DFT (PBEsol) gives Hf4CrC2N3 [I4mm] (remark: not the ground state) a volume of 11.2 Å³/atom.
DFT (PBEsol) gives Hf5ZrRh4 [P4/mmm] a volume of 17.7 Å³/atom.
r2SCAN+rVV10 predicts that C26H10N4 [P-1] (pressurized to 4 GPa) has a volume of 8.9 Å³/atom. When C26H10N4 (P-1) at ambient pressure is measured, the volume is 12.45 Å³/atom (100 K, diffraction).
PET-OMat-S (machine-learned potential) predicts that MnNiZn6 [I4/mmm] (pressurized to 6 GPa) (remark: doubtful) has a volume of 12.6 Å³/atom.
DFT (PBEsol) gives PbSnMgTe3 [C2/c] (C2 order with 71% unlike pairs) a volume of 30.2 Å³/atom.
DFT (PBEsol) gives KLaHf2O6 [Amm2] a volume of 13.6 Å³/atom.
HSEsol predicts that TiNiAl6 [C2] (-1.6% uniaxial strain along [100]) has a volume of 14.5 Å³/atom.
DFT (PBEsol) gives ScCrO4 [I41/amd] (FM spin arrangement) a volume of 11.5 Å³/atom.
MACE-MPA-0 (machine-learned potential) predicts that V6MnCo [Cmmm] (pressurized to 5 GPa) has a volume of 12.4 Å³/atom.
DFT (PBEsol) predicts that NaAg2AlH6 [Fm-3m] has a volume of 10.2 Å³/atom.
r2SCAN meta-GGA predicts that AuSn2Sb3 [Cc] has a volume of 33.8 Å³/atom.
HSE06 hybrid DFT predicts that OsRuRh8 [P2/m] (ε_biax = -2% in the (100) plane) has a volume of 13.1 Å³/atom.